1. FeMn [P4/mmm]: DFT (PBEsol) (remark: doubtful) volume 10 Å³ per atom
2. MoTiP2 [#44]: DFT (PBEsol) volume 14 Å³ per atom
3. 1T-SnSSe: PBE+D3 volume 25 Å³ per atom
4. K3BrI2 [#164]: PET-OMat-S (machine-learned potential) volume 43 Å³ per atom
5. manganese monoarsenide [#62]: DFT (PBEsol) volume 14 Å³ per atom
6. ZnBe3SSe3 [#160]: PBEsol+D3(BJ)+U volume 17 Å³ per atom
7. SnSr2SbP2 [#99]: DFT (PBE) volume 29 Å³ per atom
8. TiMo2WGe8 [Pm]: PET-MAD-S 1.6 (machine-learned potential) volume 16 Å³ per atom
9. Au4MnSc [#12]: MACE-MPA-0 (machine-learned potential) volume 18 Å³ per atom
10. HgK2O2 [#139]: MACE-MPA-0 (machine-learned potential) volume 23 Å³ per atom [observed: volume 21.42 Å³/atom (diffraction)]
11. hcp zinc metal: DFT (PBEsol) volume 14 Å³ per atom [observed: volume 15.21 Å³/atom (diffraction)]
12. AuPt [#166]: EAM (force field) volume 17 Å³ per atom
13. alpha-quartz silicon dioxide: PET-OMat-S (machine-learned potential) volume 13 Å³ per atom [observed: volume 12.56 Å³/atom (diffraction)]
14. Li2FCl [#156]: optB88-vdW volume 15 Å³ per atom
15. TiIrSi2 [Pmn21]: DFT (PBEsol) volume 14 Å³ per atom
16. Ga8P5N3 [#119]: DFT (PBE) volume 17 Å³ per atom
17. Te2Se [C2]: PBE+D3(BJ) volume 29 Å³ per atom
18. ordered SrSe0.5S0.5 [#123]: DFT (PBE) volume 29 Å³ per atom
19. Sn2Ni3Sb2 [#12]: MACE-MPA-0 (machine-learned potential) volume 19 Å³ per atom
20. ordered Sn0.75Si0.25 [#115]: PET-OMAD-S (machine-learned potential) volume 31 Å³ per atom
21. ordered PbTe0.5Se0.5 [#123]: GFN1-xTB (tight binding) volume 28 Å³ per atom
22. PdPt5Ge3 [Amm2]: DFT (PBEsol) volume 15 Å³ per atom
23. InGaO3 [R-3]: DFT (r2SCAN) volume 11 Å³ per atom [observed: InGaO3 (P63/mmc): volume 11.42 Å³/atom (diffraction)]
24. ordered Hf0.2Ti0.8N [#87]: DFT (PBE) volume 10 Å³ per atom